We ran PBEsol on In2NBr (R3m) (2 GPa) and found that its volume is 22.1 Å³ per atom.

When Ga5N2As3 (C2) (-3% (100) biaxial strain) is calculated with r²SCAN, the volume is 16.9 Å³ per atom.

When cristobalite-type germania (P41212) is calculated with PET-MAD-S 1.6 (machine-learned potential), the volume is 14.7 Å³ per atom. As measured, GeO2 (P42/mnm) has a volume of 9.21 Å³/atom (diffraction).

We ran PBEsol on alpha-vanadium(V) oxide (-2.4% (001) biaxial strain) and found that its volume is 12.7 Å³ per atom. In the lab, unstrained V2O5 (Pmmn) shows a volume of 12.65 Å³/atom (diffraction).

When germanium tetrabromide (P21/c) (+3% (001) biaxial strain) is calculated with rev-vdW-DF2, the volume is 35.8 Å³ per atom. Experimentally, unstrained GeBr4 (P21/c) has a volume of 34.68 Å³/atom (93 K, diffraction).

We ran EAM (force field) on Au5Ag2 (R-3m) (+1.5% (0001) biaxial strain) and found that its volume is 17.1 Å³ per atom.

When Cd4Se2STe (Pmm2) is calculated with r²SCAN, the volume is 29.4 Å³ per atom.

When SnSiO4 (F-43m) is calculated with RPBE, the volume is 23.3 Å³ per atom.

We ran PBEsol on PtPd4NiSi3 (Pm) and found that its volume is 13.6 Å³ per atom.

When vacancy-ordered double perovskite cesium hexachlorotungstate(IV) (Fm-3m) is calculated with PBEsol, the volume is 29.0 Å³ per atom. Measurements on it find a volume of 29.87 Å³/atom (293 K, diffraction).

We ran r²SCAN on Ni4TiSnO8 (F-43m) (remark: not the ground state) and found that its volume is 10.7 Å³ per atom.

When rock-salt ZrN (Fm-3m) is calculated with LDA, the volume is 11.6 Å³ per atom. As measured, it has a volume of 11.99 Å³/atom (diffraction).